Task: estimate the DFT (LDA) result for gamma-CuBr in F-43m, No. 216.
Answer: calculated minimum vertical band gap 0.944 eV
In experiments on it, the band gap is 2.91 eV (γ, 298 K, direct).

Task: estimate the PBE+rVV10L result for Cu3VO4 in I-42m, No. 121 (remark: doubtful: the gap is so narrow that the bands may be crossed or inverted).
Answer: calculated minimum vertical band gap 0.241 eV
Experimentally, it has an optical gap of 1.17 eV (roughly, at an unstated temperature, by diffuse reflectance, on a powder).

Q: What does DFT-HSE06 give for BaTiO3 in Amm2 (+1.5% biaxial strain in the (010) plane)?
A: The calculated minimum vertical band gap is 3.830 eV.
Experiment gives unstrained BaTiO3 (tetragonal, P4mm) a smallest direct gap of 3.13 eV (single crystal, 298 K, from k^2 extrapolation, optical absorption edge).

Task: estimate the GW (G₀W₀@PBE) result for RuSe2 in Pa-3 (remark: doubtful: the gap is so narrow that the bands may be crossed or inverted).
Answer: calculated minimum vertical band gap 0.305 eV

Q: What does HSE06@PBE give for Ta3SbO10 in Pmm2?
A: The calculated minimum vertical band gap is 3.472 eV.

Q: What does GFN1-xTB (tight binding) give for Ag2ClBr in P3m1, No. 156?
A: The calculated minimum vertical band gap is 2.490 eV.

Task: estimate the HSE06@PBE result for Ga3NO3 in P63/m, No. 176.
Answer: calculated minimum vertical band gap 1.444 eV

Q: What does HSE06@PBE give for NaLaZr2O6 in Pmma, No. 51 (biaxially strained by +3.6% in the (010) plane)?
A: The calculated minimum vertical band gap is 5.419 eV.

Q: What does DFT-PBE give for Cd2SSe in Pm, No. 6 (-1.5% [100] uniaxial strain)?
A: The calculated minimum vertical band gap is 0.784 eV.

Q: What does HSE06@PBE give for 8H-ZnS (at 4 gigapascals)?
A: The calculated minimum vertical band gap is 3.667 eV.
Experimentally, ZnS (8H, P63mc) at ambient pressure has a band gap of 3.83 eV.

Q: What does HSE06@PBE give for MgSiO3 in Ibam, No. 72?
A: The calculated minimum vertical band gap is 6.454 eV.
In the lab, MgSiO3 (enstatite, Pbca) shows a band gap of 8.8 eV (300 K, normal-incidence specular reflectance).

Q: What does HSE06@PBE give for SrSnMoO6 in P312?
A: The calculated minimum vertical band gap is 3.929 eV.

Q: What does GW (G₀W₀@PBEsol) give for Al4Te2SeS in P3m1, No. 156 (biaxially strained by +3% in the (0001) plane)?
A: The calculated minimum vertical band gap is 1.491 eV.

Task: estimate the DFT-PBE result for InGa3Al4N8 in Pm, No. 6.
Answer: calculated minimum vertical band gap 2.358 eV

Task: estimate the HSE06@PBE result for PbH2GeO4 in I-42d, No. 122 (at 6 gigapascals).
Answer: calculated minimum vertical band gap 5.337 eV

Q: What does HSE06@PBE give for thenardite (Na2SO4) ((001) in-plane biaxial strain of +3%, no out-of-plane cell relaxation)?
A: The calculated minimum vertical band gap is 6.864 eV.